1. AgCuP2S2 [P21/m]: hybrid DFT (HSE06) calculated band gap 0.6 eV
2. SrNdMgTaO6 [Pc]: DFT (r2SCAN) (remark: 4f levels left out) calculated band gap 4.9 eV
3. Ag2SiO3 [P212121]: an optimally tuned hybrid with spin-orbit coupling calculated band gap 3.2 eV
4. CaZn<sub>2</sub>Sb<sub>2</sub> [P-3m1, trigonal]: DFT (r2SCAN) (remark: without spin-orbit coupling) calculated band gap 0.1 eV; vs lab value: band gap = 0.26 eV (polycrystal, thermal gap from the Seebeck maximum)
5. chalcopyrite lithium indium ditelluride [I-42d, tetragonal], start: r²SCAN: GW (G0W0@r2SCAN) calculated band gap 2.7 eV; vs lab value: band gap = 1.5 eV (tetragonal, direct)
6. Zn<sub>2</sub>BeO<sub>3</sub> [Imm2, orthorhombic]: hybrid DFT (HSE06) calculated band gap 3.6 eV
7. cubic pyrochlore calcium pyroniobate: hybrid DFT (HSE06) calculated band gap 2.9 eV; vs lab value: Ca2Nb2O7 (phase not stated): band gap = 4.3 eV (powder)
8. KBaAsO<sub>4</sub> [Pnma, orthorhombic]: hybrid DFT (HSE06) calculated band gap 6.1 eV
9. MoHg<sub>8</sub>As<sub>7</sub>P<sub>8</sub> [P1, triclinic]: hybrid DFT (HSE06) calculated band gap 0.4 eV
10. Pa15TiN16 [Im-3m]: DFT (r2SCAN) calculated band gap 0.0 eV
11. Bi<sub>16</sub>FeGe<sub>16</sub>Te<sub>47</sub> [P1, triclinic]: hybrid DFT (HSE06) calculated band gap 0.7 eV
12. PbTi<sub>3</sub>O<sub>7</sub> [P2<sub>1</sub>/m, monoclinic]: hybrid DFT (HSE06) calculated band gap 3.4 eV
13. CuCdVO<sub>4</sub> [Cmcm, orthorhombic]: hybrid DFT (HSE06) calculated band gap 2.3 eV
14. Cu3NbO4 [Pnma]: DFT (r2SCAN) calculated band gap 0.7 eV
15. InPS4 [I-4]: hybrid DFT (HSE06) calculated band gap 3.5 eV; vs lab value: band gap = 3.44 eV
16. barium metaniobate [Pbam, orthorhombic]: hybrid DFT (HSE06) calculated band gap 4.1 eV; vs lab value: BaNb2O6 (C2221): band gap = 3.84 eV (powder, diffuse reflectance)